{"formula": "InAl₂BN₄", "sg": "P4̄2m", "case": "-2% uniaxial strain along [001]", "xc": "PET-MAD-S 1.6 (machine-learned potential)", "energy relative to the unstrained cell [meV/atom]": 2.726, "uniaxial stress, positive in tension [GPa]": -4.138}
{"formula": "intermetallic RuIr", "sg": "P4/mmm", "xc": "PET-OMAD-S (machine-learned potential)", "shear modulus (Hill average) [GPa]": 255.1, "Young's modulus (Hill average) [GPa]": 613.9, "highest zone-centre vibration of the computed cell [cm⁻¹]": 194.5, "energy of mixing from Ir and Ru in the Fm-3m structure [meV/atom]": -62.77, "Poisson's ratio (Hill average)": 0.203, "longitudinal speed of sound in a polycrystal [km/s]": 6.206}
{"formula": "orthorhombic silicon(IV) sulfide", "case": "-2.4% biaxial strain in the (100) plane", "xc": "PBEsol on HSE06 bands with spin–orbit coupling", "electron mobility at 300 K (mean over directions) [cm²/(V s)]": 86.78, "electron mobility at 300 K (in the strained plane, on average) [cm²/(V s)]": 79.11, "electron mobility at 300 K (normal to the strained plane) [cm²/(V s)]": 102.1, "hole mobility at 300 K (mean over directions) [cm²/(V s)]": 30.27, "hole mobility at 300 K (in the strained plane, on average) [cm²/(V s)]": 26.42, "hole mobility at 300 K (normal to the strained plane) [cm²/(V s)]": 37.97}
{"formula": "zincblende gallium(III) antimonide", "sg": "F4̄3m", "case": "-2.4% biaxial strain in the (001) plane", "xc": "DFT-PBE", "energy relative to the unstrained cell [meV/atom]": 8.729, "mean in-plane stress, positive in tension [GPa]": -2.027}
{"formula": "zinc-blende ZnS", "sg": "F-43m", "case": "at 2.5 GPa", "xc": "DFT-PBEsol", "theoretical band gap [eV]": 2.22, "experiment": "ZnS (zincblende, F-43m) at ambient pressure: band gap = 3.68 eV (300 K)"}
{"formula": "palladium ditelluride", "sg": "P3̄m1", "case": "at 2 GPa", "xc": "DFT-PBE", "volume [Å³/atom]": 24.3, "experiment": "PdTe2 (P-3m1) at ambient pressure: volume = 23.90 Å³/atom (113 K, diffraction)"}
{"formula": "rocksalt cadmium(II) selenide", "xc": "PBE+D3", "mean Fermi velocity [10⁵ m/s]": 4.217, "energy relative to the zinc blende structure [meV/atom]": 85.04}
{"formula": "SiSn", "sg": "P-6m2", "xc": "DFT-PBEsol", "elastic constant C44 [GPa]": 27.74, "Poisson's ratio (Hill average)": 0.248, "Vickers hardness (empirical estimate) [GPa]": 5.617, "longitudinal speed of sound in a polycrystal [km/s]": 4.946, "transverse speed of sound in a polycrystal [km/s]": 2.864, "elastic Debye temperature [K]": 315.9}
{"formula": "sodium lithium rhodium oxide Na₂LiRh₃O₆", "sg": "C2/m", "xc": "PET-OMAD-S (machine-learned potential)", "shear modulus (Hill average) [GPa]": 60.52, "Young's modulus (Hill average) [GPa]": 156.0, "highest zone-centre vibration of the computed cell [cm⁻¹]": 551.1, "energy of mixing from NaRhO2 and LiRhO2 in the R-3m structure [meV/atom]": 16.19, "Poisson's ratio (Hill average)": 0.289, "longitudinal speed of sound in a polycrystal [km/s]": 5.772}
{"formula": "ordered Nb₀.₂₅Ta₀.₇₅", "sg": "P4/mmm", "xc": "DFT-PBEsol", "resistivity times mean free path, ρλ (mean over directions) [10⁻¹⁶ Ω m²]": 4.207, "resistivity times mean free path, ρλ (in the basal plane) [10⁻¹⁶ Ω m²]": 4.274, "resistivity times mean free path, ρλ (along c) [10⁻¹⁶ Ω m²]": 4.079, "Poisson's ratio (Hill average)": 0.357, "longitudinal speed of sound in a polycrystal [km/s]": 4.380, "transverse speed of sound in a polycrystal [km/s]": 2.064}
{"formula": "intermetallic HfRh₃", "sg": "Pm3̄m", "xc": "DFT-PBEsol", "electron-phonon coupling constant λ": 0.379, "electrons' mean free path at 300 K [nm]": 7.701}
{"formula": "rocksalt lanthanum monoarsenide", "sg": "Fm3̄m", "xc": "DFT (LDA)", "bulk modulus [GPa]": 77, "experiment": "bulk modulus = 92 GPa"}